DFT results

Formula; Symmetry; System; Method; Remark; Volume [Å³/atom]; expt.
Ga2Al3As3Sb2; No. 44; +3% isotropic strain within the (001) plane; PBEsol; -; 25.9; -
W2N (ditungsten nitride); No. 194; +0.8% isotropic strain within the (0001) plane; PBEsol; -; 12.1; -
Ag2Pd2AuSn; P1; -; r²SCAN; -; 17.1; -
Zr4PdAu; P4/mmm; -; HISS; -; 20.6; -
Mo2TaSi3; No. 38; -; PBEsol; -; 14.5; -
Ca4TaNbN6; No. 5; -; r²SCAN; -; 15.3; -
scheelite-type calcium molybdate; -; -; optB86b-vdW+U; -; 13.0; volume 12.99 Å³/atom (298 K, diffraction)
NiB (nickel monoboride); No. 141; -; r²SCAN; -; 7.9; NiB (Cmcm): volume 8.02 Å³/atom (diffraction)
Cd3HgS2Te2; No. 160; -; PET-OMAD-S (machine-learned potential); -; 29.4; -
InZnRhO4; No. 74; -; MACE-MPA-0 (machine-learned potential); -; 12.4; -
TaPtSe3Te; No. 8; -1.2% isotropic strain within the (100) plane; HSE06+D3(BJ); -; 21.4; -
Au3CuAg2; No. 12; [010] axis strained uniaxially by +3%; HSE06; -; 16.7; -
ordered In0.25Ga0.75Sb; No. 121; -; mBEEF; -; 30.4; -
MoSi2-type Au2Al; No. 139; [110] axis strained uniaxially by +1.6%; EAM (force field); -; 17.5; -
PbTe (lead telluride); No. 194; -; PET-OMAD-S (machine-learned potential); -; 34.0; PbTe (Fm-3m): volume 33.36 Å³/atom (120 K, diffraction)
Mg2Hg3Se3Te2; No. 160; -3% isotropic strain within the (0001) plane; r²SCAN; -; 29.7; -
Sr2AgGa3; P-6m2; -; LDA; -; 24.0; -
TaNi5; No. 189; [0001] axis strained uniaxially by -1.5%; optB86b-vdW; -; 11.6; -
H4GeNCl3; No. 146; 0.5 GPa; vdW-DF2; -; 18.1; -
TaZrCN; No. 160; -; r²SCAN; -; 11.7; -
Ti4PtAg; No. 123; -; r²SCAN; -; 16.6; -
V3B4; Immm; -; r²SCAN+rVV10+SOC; -; 8.4; volume 8.62 Å³/atom (295 K, diffraction)
Ag2LiSb; P63/mmc; -; PET-OMat-S (machine-learned potential); -; 20.7; -
CrCo5; No. 189; -; PBEsol; doubtful; 10.2; -